orthorhombic Al4Ni3Ag3La2 (space group Amm2); MACE-MPA-0 (machine-learned potential); volume: 18.3 Å³/atom
cubic PbCdCs2Cl6 (space group Fm-3m); PBEsol+D3; formation energy: -1.67 eV/atom
orthorhombic MoW2O9 (space group Cmmm), uniaxial [010] strain of +2.4%; GGA-PBE; theoretical smallest direct gap: 0.960 eV
chalcopyrite CuBS2; GLLB-SC; theoretical band gap: 3.06 eV; vs measured: optical gap = 3.61 eV (at an unstated temperature, by diffuse reflectance, on a powder)